r2SCAN meta-GGA gives Zr2Nb4C3N3 in P3m1 (+2.4% biaxial strain in the (10-10) plane) a density of states within about 0.4 eV of the Fermi energy of 0.298 states/eV per atom.

DFT (PBEsol) predicts that In5AlP4As2 in Cm, No. 8 (+3% (001) biaxial strain, out-of-plane dimension fixed) has an energy relative to the unstrained structure of 20.97 meV atom⁻¹ and a mean in-plane normal stress in the tension-positive convention of 4.137 GPa.

DFT (PBE) gives WRhCd2 intermetallic in Fm-3m, No. 225 a formation enthalpy of 0.7 eV atom⁻¹.

TPSS gives TiMoS5 (titanium molybdenum sulfide) in Pmn2_1, No. 31 a theoretical energy gap of 0.0 eV.

PET-OMat-S (machine-learned potential) predicts that Li2BaTa2O7 (lithium barium tantalum oxide) in I4/mmm, No. 139 (uniaxial strain ∥ [110]: +0.75%) has an energy relative to the unstrained structure of 0.515 meV atom⁻¹ and a longitudinal stress in uniaxial tension (+) or compression (−) of 1.752 GPa.

DFT (PBEsol) gives FePb2TaO6 (iron lead tantalum oxide) in Pmna, No. 53 (remark: not the ground state) a magnetic moment of 0.4 μB per atom.

r2SCAN meta-GGA predicts that a free-standing 2D crystal of GeBiSbTe4 (uniaxially strained by +3% along a shortest lattice vector) (remark: doubtful) has an E_vac − E_VBM of 5.3 eV.

MACE-MPA-0 (machine-learned potential) gives carbon dioxide in Ima2, No. 46 (biaxially strained by -1% in the (010) plane) an energy relative to the unstrained structure of 1.799 meV atom⁻¹ and a mean in-plane normal stress in the tension-positive convention of -3.036 GPa.

HSE06 hybrid DFT gives LaPrCl6 (lanthanum praseodymium chloride) in P-6, No. 174 a magnetic moment of 0.2 μB per atom.

DFT (PBE) predicts that Co3PtGeSi3 in R3, No. 146 (biaxially strained by +2.4% in the (0001) plane) has a density of states within about 0.2 eV of the Fermi energy of 0.476 states/eV per atom, an energy relative to the unstrained structure of 12.40 meV atom⁻¹ and a mean in-plane normal stress in the tension-positive convention of 6.556 GPa.

SevenNet-l3i5 (machine-learned potential) predicts that CrB-type calcium monosilicide has a volume of 24 Å³/atom. In experiments on it, the volume is 24.22 Å³/atom (diffraction).

DFT (PBE) predicts that K6NbSbSe8 in R3, No. 146 has a formation enthalpy of -1.0 eV atom⁻¹.

DFT (PBEsol) predicts that alpha-PbO2-type germanium dioxide in Pbcn, No. 60 (remark: doubtful) has a harmonic average of the effective mass of holes over crystal directions of 0.820 m0.

r2SCAN meta-GGA predicts that TiTaNbN3 (titanium tantalum niobium nitride) in P3m1, No. 156 has a unit-cell parameter a of 3.054 Å, a c lattice constant of 7.672 Å, a density ρ of 9.747 g/cc and a mean NN distance of 2.157 Å.

DFT-LDA predicts that hafnium nitride in P6_3/mmc, No. 194 has a volume of 11 Å³/atom. In the lab, HfN (Fm-3m) shows a volume of 11.53 Å³/atom (diffraction).

r2SCAN meta-GGA predicts that In2GaAlO6 (indium gallium aluminum oxide) in P-6m2, No. 187 has a harmonic average of the effective mass of holes over crystal directions of 1.892 m0.

PBE+D4 predicts that In2AlAsSb2 in P3m1 has a volume of 31 Å³/atom.

DFT (PBEsol) gives MnCoB2 (manganese cobalt boride) in Pmn2_1, No. 31 a distance from Co to its farthest first-shell neighbor of 2.119 Å.

DFT-LDA gives Sn2PtS6 (tin platinum sulfide) in P-3m1, No. 164 a formation enthalpy of -0.5 eV atom⁻¹.

DFT (PBE) predicts that MnIrB2P2 in P1 (at 4 GPa) (remark: doubtful: the cells may differ in a second way, such as a distortion that only some of them made, so their differences needn't come from the stated change) has a density of states within about 0.2 eV of the Fermi energy of 0.153 states/eV per atom.

SCAN predicts that Mg4HfSiO8 in C2/m, No. 12 (uniaxial strain ∥ [010]: +1%) has a volume of 11 Å³/atom.

PET-MAD-S 1.6 (machine-learned potential) gives Sc2AlGaAs4 (scandium aluminum gallium arsenide) in P4/mmm, No. 123 an elastic stiffness c44 of 24.61 GPa.

r2SCAN meta-GGA gives NiAs-type molybdenum mononitride (biaxially strained by +0.75% in the (11-20) plane) a (11-20) out-of-plane strain of -0.559 %.

DFT (PBEsol) predicts that ZnHgSeTe in Pmm2, No. 25 (biaxially strained by +1.5% in the (001) plane) has an energy relative to the unstrained structure of 1.799 meV atom⁻¹ and a mean in-plane normal stress in the tension-positive convention of 0.756 GPa.